Calculated properties

At the HSE06 level, brannerite-type V₂CuO₆ (C2/m, monoclinic) shows a calculated Eg^dir of 3.33 eV. According to HSE06, Hf3TiO8 (I-42m) has a calculated Eg^dir of 5.32 eV. According to HSE06, BiLaCaSrO₆ (Pc, monoclinic) has a calculated Eg^dir of 4.33 eV, a crystallographic density Dx of 6.41 g cm⁻³ and a decomposition energy (negative if stable) of -22 meV per atom. According to HSE06, NaInSn2 (P212121) has a calculated Eg^dir of 0.83 eV. According to HSE06, Ca₂BaP₂ (P-3m1, trigonal) has a calculated Eg^dir of 2.25 eV and a calculated Eg (with SOC) of 2.16 eV. At the HSE06 level, orthorhombic MgSiN₂ (Pna2₁, orthorhombic) shows a calculated Eg^dir of 6.02 eV. In the lab, MgSiN2 (Pna21) shows a smallest direct gap of 6.35 eV (film, optical transmittance). At the HSE06 level, luzonite Ga₀.₇₅Al₀.₂₅As shows a calculated Eg^dir of 1.61 eV, a calculated Eg (with SOC) of 1.50 eV, a crystallographic density Dx of 4.85 g cm⁻³ and a decomposition energy (negative if stable) of 3 meV per atom. In the lab, Ga0.75Al0.25As (alloy, F-43m) shows a band gap of 1.81 eV (film, 300 K, direct, reflectivity). At the HSE06 level, ordered ZnSe₀.₅S₀.₅ (P-4m2, tetragonal) shows a calculated Eg^dir of 2.76 eV. According to HSE06, defect chalcopyrite ZnGa2Se4 (I-4) has a calculated Eg^dir of 2.57 eV. When it is measured, the band gap is 2.2 eV (defect chalcopyrite, 298 K, approximate). At the HSE06 level, Ca3Ti2O7 (Cmc21) shows a calculated Eg^dir of 4.12 eV. As measured, it has a band gap of 3.94 eV (single crystal, 300 K, optical absorption). At the HSE06 level, NbO₅As (Pnma, orthorhombic) shows a calculated Eg^dir of 3.96 eV. According to HSE06+D3, InSiS₃ (R-3, rhombohedral) has a calculated Eg^dir of 2.95 eV, a crystallographic density Dx of 3.84 g cm⁻³ and a decomposition energy (negative if stable) of -1 meV per atom.